DFT results

According to r²SCAN, NiAl2GeO6 (R3, #146) has a theoretical minimum direct band gap of 3.48 eV. According to HSE06, 2H-WSeS has a theoretical minimum direct band gap of 2.17 eV. When WSeS (alloy, P63/mmc) is measured, the optical gap is 1.77 eV (1 layer, micro-photoluminescence peak). According to HSE06, Cu2GaBS4 (Pmn21, #31) has a theoretical minimum direct band gap of 2.15 eV. At the r²SCAN level, Li2Hg2S3 (Fmm2, #42) shows a theoretical minimum direct band gap of 2.84 eV. At the HSE06 level, CsBiF6 (R-3, #148) shows a theoretical minimum direct band gap of 5.53 eV. At the r2SCAN+U level, RbMn2F8 (P2/m, #10) shows a theoretical minimum direct band gap of 1.45 eV. According to HSE06, Cs2H17 (Pmm2, #25) has a theoretical minimum direct band gap of 3.47 eV. At the HSE06 level, Na2TlInTe4 (I-4) shows a theoretical minimum direct band gap of 1.64 eV, a density of 4.60 g/cc and a ΔE vs. competing phases of 24 meV/atom.